NaCu2O2 (Pnma): calculated and measured properties

Band gap. Calculations give 1.45 eV with r2SCAN+U, 0.99 eV with DFT (r2SCAN), 2.41 eV with hybrid DFT (HSE06) and 0.86 eV with r2SCAN+rVV10. Measurements give 2.25 eV (optical gap, for light polarised along the Cu²⁺ chains, between 7 and 300 K, by spectroscopic ellipsometry, on a single crystal).